CuAgCdGeS₂Te₂ (C2, No. 5) by HISS -> atomic volume 25.5 A^3/atom
Sc2Se3 (C2/m) by r²SCAN (remark: doubtful) -> average electron effective mass 0.85 m_e
MgZnO₂ (P3m1, No. 156), -1% biaxial strain in the (0001) plane by r2SCAN0 -> theoretical Eg^dir 4.356 eV [lab value: MgZnO2 (alloy, P63mc): band gap = 4.5 eV (film)]
MgZnSn₂As₄ (I4̄, No. 82), -1% biaxial strain in the (100) plane by GGA-PBEsol (remark: without LO-TO splitting) -> maximum zone-center phonon frequency (no LO-TO splitting) 305 cm-1